First-principles data

tetragonal ordered ZnS0.8Te0.2(100) slab (#119), 5.9 Å film by DFT (PBE) (remark: doubtful: the cells may differ in a second way, such as a distortion that only some of them made, so their differences needn't come from the stated change) => theoretical energy gap 1.4 eV
rhombohedral Sn2HfS6 (#148), atomically thin sheet, 2 layers by PBE+D3(BJ) => ionisation energy 6.8 eV
Si by GFN1-xTB (tight binding) => V/N 22 Å^3/atom [measured: volume 20.02 Å³/atom (298 K, diffraction)]
CaAl2Si2-type BaCd2As2 (P-3m1) by DFT-LDA (remark: doubtful: the gap is so narrow that the bands may be crossed or inverted) => theoretical energy gap 0.1 eV [measured: band gap 0.73 eV (powder, photoluminescence)]
hexagonal ordered Si0.5Sn0.5 (#186) by DFT-LDA (remark: doubtful: it includes the strain energy of another functional's geometry) => enthalpy of formation 0.2 eV per atom
trigonal In2Zn3S6 (#156), Li_Zn defect (site 3 of 3), 1 in 9 by rev-vdW-DF2 => energy of substitution -1.0 eV
Ti4GeC3 (P-43m), As substituting for Ge, 1 in 4 by r²SCAN+rVV10 (remark: doubtful: it includes the strain energy of another functional's geometry) => energy of substitution -2.1 eV
tetragonal AlIn2As3(100) slab (#119), 6.3 Å film by DFT (PBEsol) => surface energy γ 0.7 J/m^2
orthorhombic FeSb2 (#58) by DFT (PBEsol) (remark: doubtful) => electronic DOS in a window of about ±0.2 eV centered on the Fermi energy 0.490 states/eV per atom
rhombohedral GaScSb2 (#166), Zn_Ga defect, 25% Zn by PW91 => electronic DOS in a window of about ±0.4 eV centered on the Fermi energy 0.656 states/eV per atom
ordered HfTe1.5S1.5, atomically thin sheet, under +1% of biaxial strain in its plane by DFT (PBEsol) => E_vac − E_F 4.9 eV
cubic Mg3Sb2P4 (#215), V_Sb[0] defect (site 1 of 2), 36-atom cell, from the pure elements by DFT (PBEsol) => formation enthalpy -0.6 eV
rhombohedral Zn2CdMg2O5 (#160) by revTPSS => theoretical largest gap near E_F 0.603 eV, theoretical gap between the highest occupied and lowest unoccupied levels 0.603 eV
CdTe by DFT (PBE) => theoretical energy gap 0.8 eV [measured: band gap 1.5 eV (bulk)]
trigonal SnGe2SeTe2 (#156) by DFT (PBEsol) => theoretical energy gap 0.4 eV
ScIn3N4 (P-43m), O substituting for N, 1 in 16 by DFT (PBEsol) => length of lattice vector a 4.962 angstrom, mean dopant–neighbour distance over the 4 closest atoms 2.207 angstrom, ΔV/V (per-atom volumes) 0.645 %